DFT results

B3 beryllium telluride by DFT (LDA) (remark: without LO-TO splitting) -> highest Γ-point phonon frequency 488 cm-1; vs measured: BeTe (F-43m): highest zone-centre phonon = 461 cm⁻¹ (film, Raman scattering)
tetragonal Ti8Mo2NiPt [I4/mmm], +1.5% biaxial strain in the (100) plane, other dimensions held by EAM (force field) (remark: without LO-TO splitting) -> highest Γ-point phonon frequency 278 cm-1
tetragonal Ba2TiCuN [P4/mmm] by MACE-MPA-0 (machine-learned potential) (remark: without LO-TO splitting) -> highest Γ-point phonon frequency 199 cm-1
orthorhombic Au4AgSn3 [Pmm2], -1% uniaxial strain along [001] by DFT-PBEsol (remark: without LO-TO splitting) -> highest Γ-point phonon frequency 175 cm-1
orthorhombic VCrB2 [Amm2], at 10 GPa by DFT-r2SCAN (remark: without LO-TO splitting) -> highest Γ-point phonon frequency 843 cm-1
orthorhombic MgGe2O5 [Cmcm] by SevenNet-l3i5 (machine-learned potential) (remark: without LO-TO splitting) -> highest Γ-point phonon frequency 811 cm-1
cubic TiNiAgAl [F-43m], at 8 GPa by SevenNet-l3i5 (machine-learned potential) (remark: without LO-TO splitting) -> highest Γ-point phonon frequency 275 cm-1
hexagonal Ti2VB6 [P6/mmm] by DFT-PBEsol (remark: without LO-TO splitting) -> highest Γ-point phonon frequency 961 cm-1
orthorhombic Pd2B [Pnnm], +2% uniaxial strain along [001], other dimensions held by PET-OMat-S (machine-learned potential) (remark: without LO-TO splitting) -> highest Γ-point phonon frequency 544 cm-1
tetragonal TiMo7 [P4/mmm] by PET-OMat-S (machine-learned potential) (remark: without LO-TO splitting) -> highest Γ-point phonon frequency 285 cm-1
hexagonal Ba2Zn2SiPb [P-6m2] by vdW-DF (remark: without LO-TO splitting) -> highest Γ-point phonon frequency 202 cm-1
tetragonal RhNi [P4/mmm] by DFT-PBEsol (remark: without LO-TO splitting) -> highest Γ-point phonon frequency 267 cm-1
tetragonal HfNi2Cu [I-4m2] by SevenNet-l3i5 (machine-learned potential) (remark: without LO-TO splitting) -> highest Γ-point phonon frequency 224 cm-1
cubic Ba2CdH6 [Fm-3m], on the lattice of Ba2MgH6 by r2SCAN+D3(BJ) (remark: without LO-TO splitting) -> highest Γ-point phonon frequency 1259 cm-1
triclinic RbLi2InBr5Cl [P1], at 1 GPa by DFT-PBEsol (remark: without LO-TO splitting) -> highest Γ-point phonon frequency 304 cm-1
YCo2Zn [R3m] by DFT-HSE06 (remark: doubtful; without LO-TO splitting) -> highest Γ-point phonon frequency 262 cm-1